First-principles data

DFT (r2SCAN) predicts that B₃ReU (P6₃/mmc, #194) (+2.4% (0001) biaxial strain) has a strain perpendicular to the (0001) plane of -1.065 %.
DFT (r2SCAN) gives cadmium stannate (Fddd, #70) a theoretical density of 6.619 g/cc, an average nearest-neighbor distance ⟨dNN⟩ of 2.031 Å, a cell parameter a of 6.359 Å, a unit-cell edge length b of 10.67 Å, a c lattice constant of 12.06 Å and a ⟨d⟩ from the Cd site to its 6 NNs of 2.375 Å.
HSE06+D3 predicts that CH4 (I-43m) (at 0.5 GPa) (remark: doubtful: two programs disagree under rVV10) has a hole effective mass (harmonic mean over directions) of 1.774 m0.
SevenNet-0 (machine-learned potential) predicts that ordered Sc₀.₆In₀.₄N (Immm, #71) (remark: without LO-TO splitting) has a top zone-centre optical mode of 534 cm-1.
PBEsol+D3 gives ordered Cd₀.₃₇₅Zn₀.₆₂₅Te (R3m, #160) a calculated Eg^dir of 0.771 eV.
DFT (r2SCAN) gives ordered Zn₀.₅Hg₀.₅S₀.₅Se₀.₅ (P3m1, #156) (-4.5% (10-10) biaxial strain) a strain energy per atom of 31.05 meV per atom and a mean biaxial stress (tension positive) of -4.360 GPa.
DFT-PBEsol gives Li₅O₄Sb (C2/m, #12) a near-Fermi-level density of states (DOS, window half-width ≈ 0.2 eV) of 0.340 states/eV per atom.
Experiment gives KNbO3 (P4mm) a volume of 12.98 Å³/atom (diffraction). SCAN+rVV10 predicts that rhombohedral KNbO3 (R3m) has a mean atomic volume of 13 Å³/atom.
PET-OMat-S (machine-learned potential) gives Hg4PbTe5 (R-3m) a mean atomic volume of 30 Å³/atom.
DFT (r2SCAN) predicts that IrNb₂O₈Ru (Imm2, #44) ((001) plane strained biaxially by +1.5%, remaining dimensions unchanged) has an average nearest-neighbor distance ⟨dNN⟩ of 1.988 Å, a minimum first-shell coordination distance d_min of Nb of 1.924 Å and a longest Nb bond length in the first coordination shell of 2.095 Å.
DFT (LDA) gives strontium hexafluorogermanate (R-3, #148) (remark: doubtful: it relaxed to a cell whose proportions differ from the given one's by over 8%) a mean atomic volume of 13 Å³/atom.
EAM (force field) predicts that TiTaMoCo (F-43m) has a VRH shear modulus G of 49.48 GPa, a polycrystalline Young's modulus (Hill) of 134.7 GPa, a c11 of 190.6 GPa, a c12 of 147.2 GPa, a c44 of 85.03 GPa and an isotropic Poisson ratio (VRH) of 0.361.
DFT (r2SCAN) predicts that Mo₄Nb₂Ti₃ (P-3m1, #164) has a mean atomic volume of 16 Å³/atom.
DFT-PBEsol predicts that Pb₆SSe₆Sn (R3m, #160) has an E_f of -0.5 eV/atom.
HSE12s gives Co3AgAl4 (P4/mmm) (at 6 GPa) a calculated bandgap energy of 0.0 eV.
DFT-PBEsol predicts that PdPtMnTe6 (P312) has a magnetic moment per atom of 0.3 Bohr magnetons per atom.